HISS predicts that orthorhombic Al₂SiO₅ (space group Cmcm, No. 63) (on the lattice of Al2TiO5) has a computed bandgap of 7.83 eV. Measurements on unstrained Al2SiO5 (Pnma) find a band gap of 9.1 eV (single crystal, XPS valence edge plus core-level electron energy loss onset). DFT-HSE06 predicts that K2CeAg2S4 (space group C2/m) has a computed bandgap of 1.42 eV.